We ran HSE06 on Ba2Pb2SbSe2Br in I4/mmm and found that its calculated E_gap is 0.8 eV.
We ran PBEsol on FeCoSi₂ in P4/mmm and found that its magnetic moment is 0.2 μB per atom.
When TaW₂VP₄ in P-6m2 is calculated with r2SCAN, the calculated E_gap is 0.0 eV.
We ran PET-OMat-S (machine-learned potential) on Zr₃As₄ in I-43d and found that its shear modulus (VRH average) is 46.92 GPa, its Hill Young's modulus EH is 123.4 GPa, its second-order elastic constant C11 is 179.0 GPa, its second-order elastic constant C12 is 77.51 GPa, its second-order elastic constant C44 is 44.53 GPa and its Poisson's ratio (Voigt–Reuss–Hill average) is 0.315.
We ran r2SCAN on Ti₃C₂N in I4/mmm and found that its intrinsic resistivity at 300 K is 15 micro-ohm cm.
When YZr₂Ni₂ in I4/mmm is calculated with r2SCAN, the mass density is 6.457 g/cm³, the avg. NN distance rNN is 2.638 Å, the lattice constant a is 4.468 Å, the c-axis lattice parameter is 10.02 Å and the ⟨d⟩ from the Zr site to its 4 NNs is 2.611 Å.
When NaLi₂AcP₂ in P-3m1 is calculated with SCAN+rVV10 (remark: doubtful: the cell isn't fully relaxed), the CBM effective mass is 0.45 m_0.
When Cd4MgSe4Te in Imm2 is calculated with mBEEF, the cell volume per atom is 30 A^3/atom.
When Sr₂AuAs in R-3m is calculated with HSE06, the calculated minimum direct band gap is 0.989 eV and the mh* (harmonic average over directions) is 0.661 m_0.
We ran r2SCAN on cubic spinel cadmium indate ((110) plane strained biaxially by +2%, remaining dimensions unchanged) and found that its avg. NN distance rNN is 2.212 Å, its minimum first-shell distance around O is 2.205 Å and its d_max from O to its first coordination shell is 2.246 Å.
We ran HSE06 on KLi2F3 in I4/mmm (remark: doubtful: the cell is unstable against strain in DFT) and found that its second-order elastic constant C11 is 58.71 GPa, its second-order elastic constant C12 is 94.35 GPa, its second-order elastic constant C13 is 15.33 GPa, its second-order elastic constant C33 is 89.01 GPa and its second-order elastic constant C44 is 18.75 GPa.
We ran PBEsol on Rh₂CdIn in P4/mmm and found that its frequency of the lowest Γ-point optical mode (negative values denote imaginary frequencies) is 135.1 1/cm.
We ran r2SCAN0+SOC on In₇PAs₄Sb₂ in R3m (remark: doubtful: the k-mesh, or the interpolation on it, may be too coarse) and found that its calculated minimum direct band gap is 0.400 eV.
When Nb4SnC2P in P-6m2 is calculated with r2SCAN, the cell volume per atom is 15 A^3/atom.
We ran HSE06 on Ta₂V₃Re in R-3m and found that its formation energy per atom is -0.4 eV atom⁻¹.
When ordered Al₀.₅Ga₀.₅SiO₃ in P31m is calculated with MACE-MPA-0+D3(BJ) (machine-learned potential), the formation energy per atom is -2.6 eV atom⁻¹.
When TaIr₂Cu in I4/mmm (under biaxial strain of -0.8% in the (001) plane) is calculated with PET-MAD-S 1.6 (machine-learned potential), the frequency of the lowest Γ-point optical mode (negative values denote imaginary frequencies) is 127.0 1/cm.
When ordered In₀.₂₅Ga₀.₇₅P₀.₇₅Sb₀.₂₅ in P3m1 is calculated with PBEsol, the cell volume per atom is 23 A^3/atom.
We ran OFR2 on RhPt in R-3m (remark: doubtful) and found that its total energy with respect to the P4/mmm structure is 9.82 meV per atom.
When K₂HgSiS₄ in I-42m is calculated with r2SCAN+D4 (remark: doubtful: it includes the strain energy of another functional's geometry), the formation energy per atom is -0.9 eV atom⁻¹.
We ran PBEsol on Al₄NPSbAs in I-4 and found that its CBM effective mass is 0.28 m_0.
We ran LDA on ZrCo₂P₂ in P-3m1 (at a pressure of 1.5 GPa) and found that its density of electronic states g(E) within roughly 0.2 eV on either side of the Fermi level is 0.808 states/eV per atom.
When Cs₂Al₂As₂S in C2/m (at a pressure of 2 GPa) is calculated with PET-OMat-S (machine-learned potential), the cell volume per atom is 28 A^3/atom.
When Mg2Pd3Sb in P-3m1 is calculated with PBEsol, the density of electronic states g(E) within roughly 0.2 eV on either side of the Fermi level is 0.372 states/eV per atom, the shear modulus (VRH average) is 37.45 GPa, the Hill Young's modulus EH is 101.5 GPa, the second-order elastic constant C11 is 185.2 GPa, the second-order elastic constant C12 is 86.54 GPa and the second-order elastic constant C13 is 75.06 GPa.
We ran r2SCAN+D3(BJ) on InSbSe3 in Cmc21 and found that its d_max from Se to its first coordination shell is 3.067 Å.
When HfTeCl₂ in R3m is calculated with PBEsol, the formation energy per atom is -1.0 eV atom⁻¹.
We ran PET-OMat-S (machine-learned potential) on InScAl₂Sb₄ in I-4 and found that its frequency of the lowest Γ-point optical mode (negative values denote imaginary frequencies) is 47.61 1/cm.
When chalcopyrite copper aluminum disulfide (+3% strain along the [001] axis, no transverse cell relaxation) is calculated with r2SCAN+D3(BJ), the static dielectric constant is 8. As measured, unstrained CuAlS2 (I-42d) has a static permittivity of 7.78 (average over crystal directions).
When iron distannide in I4/mcm is calculated with r2SCAN (remark: not the ground state), the cell volume per atom is 19 A^3/atom. Measurements on FeSn2 (I4/mcm) find a volume of 18.92 Å³/atom (295 K, diffraction).
We ran r2SCAN on InAl₄BiSb₄ in Cm and found that its cell volume per atom is 31 A^3/atom.
When InSbTe₂Se in P2₁/m is calculated with PET-OMat-S+D3(BJ) (machine-learned potential), the cell volume per atom is 32 A^3/atom.
We ran HSE06 on WZnAl₂ in I-4m2 (at a pressure of 15 GPa) and found that its cell volume per atom is 13 A^3/atom.